Simulation summary

SnSbSe3 (R3m, #160)
functional: r2SCAN+rVV10, harmonic
lowest optical phonon at Γ (negative if imaginary) by r2SCAN: 48 cm⁻¹
highest phonon at Γ without the LO shift by r2SCAN: 211 cm⁻¹
lowest phonon among the waves that double the cell (negative if imaginary) by r2SCAN: 18 cm⁻¹
top of the phonon spectrum by r2SCAN: 211 cm⁻¹
mean phonon frequency by r2SCAN: 106 cm⁻¹
ratio of the lowest phonon gap's upper edge to its lower (1 if there is no gap) by r2SCAN: 1.07

perovskite HoScO3
functional: r2SCAN, harmonic
lowest optical phonon at Γ (negative if imaginary) by r2SCAN: 78 cm⁻¹
highest phonon at Γ without the LO shift by r2SCAN: 671 cm⁻¹
lowest phonon among the waves that double the cell (negative if imaginary) by r2SCAN: 26 cm⁻¹
most imaginary phonon (negative, or 0 if there is none) by r2SCAN: 0 cm⁻¹
top of the phonon spectrum by r2SCAN: 705 cm⁻¹
mean phonon frequency by r2SCAN: 335 cm⁻¹

Sc3CBi (Pm-3m, #221)
functional: r2SCAN, harmonic
lowest optical phonon at Γ (negative if imaginary) by r2SCAN: 122 cm⁻¹
highest phonon at Γ without the LO shift by r2SCAN: 478 cm⁻¹
lowest phonon among the waves that double the cell (negative if imaginary) by r2SCAN: 30 cm⁻¹
most imaginary phonon (negative, or 0 if there is none) by r2SCAN: 0 cm⁻¹
top of the phonon spectrum by r2SCAN: 515 cm⁻¹
mean phonon frequency by r2SCAN: 227 cm⁻¹

Sc2Cu5Ga3 (R-3m, #166)
functional: r2SCAN, harmonic
lowest optical phonon at Γ (negative if imaginary) by r2SCAN: 74 cm⁻¹
highest phonon at Γ without the LO shift by r2SCAN: 244 cm⁻¹
lowest phonon among the waves that double the cell (negative if imaginary) by r2SCAN: 38 cm⁻¹
most imaginary phonon (negative, or 0 if there is none) by r2SCAN: 0 cm⁻¹
top of the phonon spectrum by r2SCAN: 265 cm⁻¹
mean phonon frequency by r2SCAN: 159 cm⁻¹

Ba5Nb2O9(O2) (C2/c)
functional: r2SCAN, harmonic
lowest optical phonon at Γ (negative if imaginary) by r2SCAN: -17 cm⁻¹
highest phonon at Γ without the LO shift by r2SCAN: 856 cm⁻¹
lowest phonon among the waves that double the cell (negative if imaginary) by r2SCAN: -11 cm⁻¹
most imaginary phonon (negative, or 0 if there is none) by r2SCAN: -17 cm⁻¹
top of the phonon spectrum by r2SCAN: 856 cm⁻¹

Ga3Te4 (P-43m)
functional: r2SCAN+rVV10, harmonic
lowest optical phonon at Γ (negative if imaginary) by r2SCAN: 46 cm⁻¹
highest phonon at Γ without the LO shift by r2SCAN: 199 cm⁻¹
lowest phonon among the waves that double the cell (negative if imaginary) by r2SCAN: 29 cm⁻¹
most imaginary phonon (negative, or 0 if there is none) by r2SCAN: 0 cm⁻¹
top of the phonon spectrum by r2SCAN: 199 cm⁻¹
mean phonon frequency by r2SCAN: 111 cm⁻¹

PbSnTe2 (R-3m, #166)
functional: r2SCAN, harmonic
lowest optical phonon at Γ (negative if imaginary) by r2SCAN: -28 cm⁻¹
highest phonon at Γ without the LO shift by r2SCAN: 108 cm⁻¹
lowest phonon among the waves that double the cell (negative if imaginary) by r2SCAN: 23 cm⁻¹
most imaginary phonon (negative, or 0 if there is none) by r2SCAN: -28 cm⁻¹
top of the phonon spectrum by r2SCAN: 131 cm⁻¹
experimental value: Pb0.5Sn0.5Te (alloy, cubic rocksalt, Fm-3m): highest zone-centre phonon 29.04 cm⁻¹ (5 K, inelastic neutron scattering)

Ti6C5 (C2/m, #12), element: C
functional: r2SCAN, harmonic
lowest optical phonon at Γ (negative if imaginary) by r2SCAN: 260 cm⁻¹
highest phonon at Γ without the LO shift by r2SCAN: 725 cm⁻¹
lowest phonon among the waves that double the cell (negative if imaginary) by r2SCAN: 160 cm⁻¹
most imaginary phonon (negative, or 0 if there is none) by r2SCAN: 0 cm⁻¹
top of the phonon spectrum by r2SCAN: 725 cm⁻¹
mean phonon frequency by r2SCAN: 431 cm⁻¹

Tl2Cd2TeO6 (C2/m, #12)
functional: r2SCAN, harmonic
lowest optical phonon at Γ (negative if imaginary) by r2SCAN: 24 cm⁻¹
highest phonon at Γ without the LO shift by r2SCAN: 627 cm⁻¹
lowest phonon among the waves that double the cell (negative if imaginary) by r2SCAN: 10 cm⁻¹
most imaginary phonon (negative, or 0 if there is none) by r2SCAN: 0 cm⁻¹
top of the phonon spectrum by r2SCAN: 631 cm⁻¹
mean phonon frequency by r2SCAN: 269 cm⁻¹

Zr5N6 (C2/m)
functional: r2SCAN, harmonic
lowest optical phonon at Γ (negative if imaginary) by r2SCAN: 119 cm⁻¹
highest phonon at Γ without the LO shift by r2SCAN: 608 cm⁻¹
lowest phonon among the waves that double the cell (negative if imaginary) by r2SCAN: 90 cm⁻¹
most imaginary phonon (negative, or 0 if there is none) by r2SCAN: 0 cm⁻¹
top of the phonon spectrum by r2SCAN: 608 cm⁻¹
mean phonon frequency by r2SCAN: 345 cm⁻¹

HfP2S6 (Fdd2)
functional: r2SCAN+rVV10, harmonic
lowest optical phonon at Γ (negative if imaginary) by r2SCAN: 29 cm⁻¹
highest phonon at Γ without the LO shift by r2SCAN: 620 cm⁻¹
lowest phonon among the waves that double the cell (negative if imaginary) by r2SCAN: 6 cm⁻¹
most imaginary phonon (negative, or 0 if there is none) by r2SCAN: 0 cm⁻¹
top of the phonon spectrum by r2SCAN: 620 cm⁻¹
mean phonon frequency by r2SCAN: 271 cm⁻¹

NiGa5 (I4/mcm, #140), element: Ga
functional: r2SCAN, harmonic
lowest optical phonon at Γ (negative if imaginary) by r2SCAN: 67 cm⁻¹
highest phonon at Γ without the LO shift by r2SCAN: 271 cm⁻¹
lowest phonon among the waves that double the cell (negative if imaginary) by r2SCAN: 50 cm⁻¹
most imaginary phonon (negative, or 0 if there is none) by r2SCAN: 0 cm⁻¹
top of the phonon spectrum by r2SCAN: 279 cm⁻¹
mean phonon frequency by r2SCAN: 138 cm⁻¹

Na2Sn4O9 (P-3c1), element: Na
functional: r2SCAN+rVV10, harmonic
lowest optical phonon at Γ (negative if imaginary) by r2SCAN: 71 cm⁻¹
highest phonon at Γ without the LO shift by r2SCAN: 746 cm⁻¹
lowest phonon among the waves that double the cell (negative if imaginary) by r2SCAN: 37 cm⁻¹
most imaginary phonon (negative, or 0 if there is none) by r2SCAN: 0 cm⁻¹
top of the phonon spectrum by r2SCAN: 746 cm⁻¹
mean phonon frequency by r2SCAN: 360 cm⁻¹

Ti4Ni2P3 (Amm2, #38)
functional: r2SCAN, harmonic
lowest optical phonon at Γ (negative if imaginary) by r2SCAN: 161 cm⁻¹
highest phonon at Γ without the LO shift by r2SCAN: 435 cm⁻¹
lowest phonon among the waves that double the cell (negative if imaginary) by r2SCAN: 108 cm⁻¹
most imaginary phonon (negative, or 0 if there is none) by r2SCAN: 0 cm⁻¹
top of the phonon spectrum by r2SCAN: 457 cm⁻¹
mean phonon frequency by r2SCAN: 261 cm⁻¹

SrY2O4 (Pnma, #62), element: Sr
functional: r2SCAN, harmonic
lowest optical phonon at Γ (negative if imaginary) by r2SCAN: 71 cm⁻¹
highest phonon at Γ without the LO shift by r2SCAN: 617 cm⁻¹
lowest phonon among the waves that double the cell (negative if imaginary) by r2SCAN: 45 cm⁻¹
most imaginary phonon (negative, or 0 if there is none) by r2SCAN: 0 cm⁻¹
top of the phonon spectrum by r2SCAN: 628 cm⁻¹
mean phonon frequency by r2SCAN: 287 cm⁻¹

HoRu2B2 (Fddd, #70)
functional: r2SCAN, harmonic
lowest optical phonon at Γ (negative if imaginary) by r2SCAN: 20 cm⁻¹
highest phonon at Γ without the LO shift by r2SCAN: 805 cm⁻¹
lowest phonon among the waves that double the cell (negative if imaginary) by r2SCAN: 48 cm⁻¹
most imaginary phonon (negative, or 0 if there is none) by r2SCAN: 0 cm⁻¹
top of the phonon spectrum by r2SCAN: 805 cm⁻¹
mean phonon frequency by r2SCAN: 310 cm⁻¹

TaMoTe4 (Pmn21, #31)
functional: r2SCAN+rVV10, harmonic
lowest optical phonon at Γ (negative if imaginary) by r2SCAN: 11 cm⁻¹
highest phonon at Γ without the LO shift by r2SCAN: 257 cm⁻¹
lowest phonon among the waves that double the cell (negative if imaginary) by r2SCAN: 7 cm⁻¹
most imaginary phonon (negative, or 0 if there is none) by r2SCAN: 0 cm⁻¹
top of the phonon spectrum by r2SCAN: 257 cm⁻¹
mean phonon frequency by r2SCAN: 137 cm⁻¹

Ba4InTaO8 (Cmmm, #65)
functional: r2SCAN, harmonic
lowest optical phonon at Γ (negative if imaginary) by r2SCAN: 63 cm⁻¹
highest phonon at Γ without the LO shift by r2SCAN: 790 cm⁻¹
lowest phonon among the waves that double the cell (negative if imaginary) by r2SCAN: 48 cm⁻¹
most imaginary phonon (negative, or 0 if there is none) by r2SCAN: 0 cm⁻¹
top of the phonon spectrum by r2SCAN: 790 cm⁻¹
mean phonon frequency by r2SCAN: 258 cm⁻¹

CaAg2Al3 (P6/mmm)
functional: r2SCAN, harmonic
lowest optical phonon at Γ (negative if imaginary) by r2SCAN: 103 cm⁻¹
highest phonon at Γ without the LO shift by r2SCAN: 393 cm⁻¹
lowest phonon among the waves that double the cell (negative if imaginary) by r2SCAN: 64 cm⁻¹
most imaginary phonon (negative, or 0 if there is none) by r2SCAN: 0 cm⁻¹
top of the phonon spectrum by r2SCAN: 403 cm⁻¹
mean phonon frequency by r2SCAN: 176 cm⁻¹

Zn2BeO3 (Cmc21, #36)
functional: r2SCAN+rVV10, harmonic
lowest optical phonon at Γ (negative if imaginary) by r2SCAN: 116 cm⁻¹
highest phonon at Γ without the LO shift by r2SCAN: 744 cm⁻¹
lowest phonon among the waves that double the cell (negative if imaginary) by r2SCAN: 81 cm⁻¹
most imaginary phonon (negative, or 0 if there is none) by r2SCAN: 0 cm⁻¹
top of the phonon spectrum by r2SCAN: 857 cm⁻¹
mean phonon frequency by r2SCAN: 417 cm⁻¹

Cu4Zn3Ga2 (R-3m)
functional: r2SCAN, harmonic
lowest optical phonon at Γ (negative if imaginary) by r2SCAN: 61 cm⁻¹
highest phonon at Γ without the LO shift by r2SCAN: 237 cm⁻¹
lowest phonon among the waves that double the cell (negative if imaginary) by r2SCAN: 32 cm⁻¹
most imaginary phonon (negative, or 0 if there is none) by r2SCAN: 0 cm⁻¹
top of the phonon spectrum by r2SCAN: 251 cm⁻¹
mean phonon frequency by r2SCAN: 147 cm⁻¹

TiP-type HfAs
functional: r2SCAN, harmonic
lowest optical phonon at Γ (negative if imaginary) by r2SCAN: 76 cm⁻¹
highest phonon at Γ without the LO shift by r2SCAN: 246 cm⁻¹
lowest phonon among the waves that double the cell (negative if imaginary) by r2SCAN: 43 cm⁻¹
most imaginary phonon (negative, or 0 if there is none) by r2SCAN: 0 cm⁻¹
top of the phonon spectrum by r2SCAN: 256 cm⁻¹
mean phonon frequency by r2SCAN: 157 cm⁻¹

matlockite (PbClF)
functional: r2SCAN, harmonic
lowest optical phonon at Γ (negative if imaginary) by r2SCAN: 43 cm⁻¹
highest phonon at Γ without the LO shift by r2SCAN: 293 cm⁻¹
lowest phonon among the waves that double the cell (negative if imaginary) by r2SCAN: 23 cm⁻¹
most imaginary phonon (negative, or 0 if there is none) by r2SCAN: 0 cm⁻¹
top of the phonon spectrum by r2SCAN: 353 cm⁻¹
mean phonon frequency by r2SCAN: 138 cm⁻¹

Tb5GeTe4 (C2/m, #12), element: Te
functional: r2SCAN+rVV10, harmonic
lowest optical phonon at Γ (negative if imaginary) by r2SCAN: 57 cm⁻¹
highest phonon at Γ without the LO shift by r2SCAN: 206 cm⁻¹
lowest phonon among the waves that double the cell (negative if imaginary) by r2SCAN: 35 cm⁻¹
most imaginary phonon (negative, or 0 if there is none) by r2SCAN: 0 cm⁻¹
top of the phonon spectrum by r2SCAN: 206 cm⁻¹
mean phonon frequency by r2SCAN: 111 cm⁻¹